Calculated properties

compound  symmetry  functional  result  experiment
Ba2RhP  #38  r2SCAN+rVV10  heat of formation -0.9 eV/atom  -
MnPuI6  #162  r2SCAN+U+rVV10 shifted to the HSE06 gap  computed optical absorption onset relative to Eg 0.15 eV; direct-transition absorption onset at α = 10 × 10⁴ cm⁻¹ 1.43 eV; direct-transition absorption coefficient α(589 nm) 8.4 per μm; ideal PCE at 0.5 μm absorber thickness (direct transitions only) 28.4 %  -
KWSbO6  #46  hybrid DFT (HSE06)  computed minimum vertical gap between the valence and conduction bands 4.67 eV; computed E_gap with SO coupling 4.44 eV; computed minimum direct band gap with spin-orbit coupling 4.56 eV  -
LaCe(AsO4)2  #119  r2SCAN+U  ΔE to next VB (same spin) 2.87 eV; energy separation between the spin-up and spin-down valence-band maxima 2.89 eV  -
ScInMo2O8  #164  r2SCAN+U  mean Bader basin volume V_Bader of Sc 8.4 Å^3; mean Bader basin volume V_Bader of In 26.9 Å^3; mean Bader basin volume V_Bader of Mo 11.3 Å^3; mean Bader basin volume V_Bader of O 18.3 Å^3  -
Sc8NSe4S3  #166  DFT (r2SCAN)  optical absorption per unit volume of a small spherical particle in water between 400 and 700 nm 28 μm²/μm³; optical absorption per unit volume of a small spherical particle in water between 700 and 1350 nm 9.0 μm²/μm³  -
Ni3In2Sn  #191  DFT (r2SCAN)  λ_dip (reflectance) 420 nm; dip reflectivity R_dip 37 %  -
Sr2Ni3ZnAs4  #115  DFT (r2SCAN)  4d-projected local density of states at the Fermi level per eV per strontium atom 0.15; 3d-projected local density of states at the Fermi level per eV per nickel atom 0.60; 3d-projected local density of states at the Fermi level per eV per zinc atom 0.011; 4s-projected local density of states at the Fermi level per eV per arsenic atom 0.022; 4p-projected local density of states at the Fermi level per eV per arsenic atom 0.30  -
CaCuMg14O16  #47  DFT (r2SCAN)  net magnetic moment μ 0.0 μB per atom  -
α-strontium metatantalate  -  r2SCAN shifted to the HSE06 gap  refractive index n along [100] at λ = 589 nm 2.09; index of refraction for b-polarized light (589 nm) 2.16; index of refraction along c at a wavelength of 589 nm 2.05  -
Ba2MnSi2O7Cl  #100  r2SCAN+U  volume per atom 15 Å^3/atom  volume 14.99 Å³/atom (300 K, diffraction)
Bi4Cu3V2O14  P-1  DFT (r2SCAN)  Bi 6s electron count per atom (filled states) 1.8; Bi 6s-band center vs. VBM (occupied states) -8.91 eV; Bi 6p electron count per atom (filled states) 1.3; Bi 6p-band center vs. VBM (occupied states) -4.26 eV; Cu 3d electron count per atom (filled states) 9.2; Cu 3d-band center vs. VBM (occupied states) -2.36 eV  -